Compound, Symmetry, Method, Remark, Result, lab value
Ir2YCa6, C2/c, DFT-PBE, -, total magnetic moment per atom 0.00 μ_B/atom, -
CrCu6O8Cl, Fm-3m, DFT-r2SCAN, the magnetic order is undecided, site magnetic moment (max.) 2.07 μB; spontaneous magnetization 0.19 T; magnitude of the spin polarisation of the Fermi-level density of states 24 %; energy gain of the FM state over the most stable alternative spin configuration -32 meV per magnetic atom, -
NaCsH2, P4/nmm, DFT-HSE06, -, calculated smallest valence-to-conduction band separation at the same k-point 4.05 eV, -
Hg2GeS4, I-4, DD-RSH-CAM with spin-orbit coupling, -, calculated energy by which the lowest direct gap exceeds the band gap with the DD-RSH-CAM functional 0.00 eV, -
In2Ni6MnGe4, P6/mmm, DFT-PBE, -, total magnetic moment per atom 0.00 μ_B/atom, -
potassium monoferrite, C2/c, r²SCAN+U, -, site magnetic moment (max.) 3.67 μB; spontaneous magnetization 0.00 T; energy gain of the FM state over the most stable alternative spin configuration -109.3 meV per magnetic atom, KFeO2 (Pbca): ordered moment = 3.91 μB (for Fe)
InMnOF3, Amm2, r²SCAN+U, -, site magnetic moment (max.) 4.14 μB; spontaneous magnetization 0.00 T; energy gain of the FM state over the most stable alternative spin configuration -2 meV per magnetic atom, -
RbTaSe3, R3m, r²SCAN+rVV10, -, calculated electronic band gap 0.14 eV, -
Fe8Co3ZnO16, P1, r²SCAN+U, -, total magnetic moment per atom 0.46 μ_B/atom, -
AuEuGe, P6_3/mmc, DFT-r2SCAN, -, rigidity modulus 30 GPa; elastic modulus (E) 78 GPa, -
Hg2OBr, C2/c, DFT-HSE06, -, calculated electronic band gap 2.47 eV, -
NiPd8Al, Cmmm, DFT-PBE, -, E_form -0.26 eV atom⁻¹, -
Zr2Na4Si3O12, R-3c, DFT-r2SCAN, -, mass per unit volume 3.39 g cm⁻³; energy relative to competing phases 2 meV per atom; atomisation energy per atom 6.02 eV atom⁻¹, -
AuBa2P, P2_1/m, DFT-r2SCAN, -, E_form -1.05 eV atom⁻¹, -
GaAgCs2Br6, P-3m1, HSEsol, -, calculated electronic band gap 2.72 eV, -
CuNaK2Ge4, Pmmn, DFT-PBE, -, atomic volume 28.6 Å³ per atom, -
K2MnPdBr6, P21/c, r²SCAN+U+rVV10, -, site magnetic moment (max.) 4.52 μB; spontaneous magnetization 0.00 T; energy gain of the FM state over the most stable alternative spin configuration -11 meV per magnetic atom, -
ReUCN, Pnma, DFT-r2SCAN, -, total magnetic moment per atom 0.46 μ_B/atom, -
Ni3LiNa2O8, Pm, r²SCAN+U, the magnetic order is undecided, site magnetic moment (max.) 0.40 μB; spontaneous magnetization 0.08 T; energy gain of the FM state over the most stable alternative spin configuration 0.0 meV per magnetic atom, -
Mn2LuGdI, P6_3mc, r²SCAN+rVV10, -, calculated electronic band gap 0.00 eV, -
lutetium trichloride, R-3, HSE06+D3, -, atomic volume 27.9 Å³ per atom, -
IrMnSi, Pnma, DFT-r2SCAN, -, site magnetic moment (max.) 3.86 μB; spontaneous magnetization 0.00 T; magnitude of the spin polarisation of the Fermi-level density of states 0.0 %; energy gain of the FM state over the most stable alternative spin configuration -25 meV per magnetic atom, "ordered moment = 3.8 μB (for Mn, non-collinear cycloidal magnetic structure, neutron scattering)"
AlMgLa(201) slab, Pnma, DFT-r2SCAN, -, E_vac − E_F 3.20 eV, -
Tl2ZnBr4, P42/mcm, r²SCAN+rVV10, -, atomic volume 30.9 Å³ per atom, -